[HSE06] In2Te3 (space group Imm2): formation energy per atom = -0.4 eV/atom; vs experiment: In2Te3 (F-43m): formation enthalpy -191.7 kJ/mol
[optB88-vdW] ZrAu2 (space group I4/mmm): spin contribution to the Zr magnetic moment = 0.00 Bohr magnetons
[r²SCAN] Li2GeO3 (space group Cmc2_1): C33 = 140 GPa, C44 = 56.0 GPa, C66 = 37.9 GPa
[LDA] dolomite CaMg(CO3)2 (space group R-3): formation energy per atom = -2.5 eV/atom; vs experiment: formation enthalpy -2330 kJ/mol, or -2.41 eV/atom (298.15 K, Holland-Powell assessment of calorimetry and phase equilibria)
[MS2] 2H-AlN: incompressibility = 210 GPa; vs experiment: bulk modulus 201 GPa (ceramic, hot pressed, 1% porosity)
[MACE-MPA-0 (a learned potential that was trained on PBE), at its own relaxed structure and not DFT's] α-BeCl2: formation energy per atom = -1.4 eV/atom; vs experiment: formation enthalpy -494 kJ/mol (SiS2 type)
[vdW-DF-cx] CuBa2TeO6 (space group C2/m): formation energy per atom = -1.9 eV/atom
[SCAN] osbornite (TiN): long-wavelength transverse optical (TO) phonon frequency = 531 cm-1
[BEEF-vdW] MoBr3 (space group Pmmn): a-axis length = 6.198 Å, lattice parameter b = 12.133 Å, lattice parameter c = 7.022 Å; vs experiment: a = 6.077, b = 11.442, c = 6.605 Å (X-ray diffraction, on the paper's own axes)
[CAM-B3LYP] Ag2CrO4 (space group Pnma), on the r2SCAN structure: calculated energy band gap = 5.4 eV; vs experiment: optical gap 1.8 eV (at room temperature, by optical absorption, on a single crystal)
[r²SCAN+D4] B1 NbC: cell volume per atom = 11 A^3/atom; vs experiment: volume 11.16 Å³/atom (diffraction)
[SCAN] MnNa2Ge2Se6 (space group I4/mcm) (remark: in its own antiferromagnetic order): magnetization M = 0.0 μ_B/atom
[BEEF-vdW] beta-SnAg8Se6: cell volume per atom = 25 A^3/atom; vs experiment: volume 22.80 Å³/atom (diffraction)
[vdW-DF-cx, under hydrostatic pressure] chalcopyrite GaCuS2: incompressibility = 85 GPa; vs experiment: bulk modulus 96 GPa
[PBE0] YNaTe4O10 (space group P4_2/nbc), geometry optimized with r2SCAN: calculated minimum direct band gap = 5.23 eV
[r²SCANh] olivine-type Cd2GeO4: calculated minimum direct band gap = 2.63 eV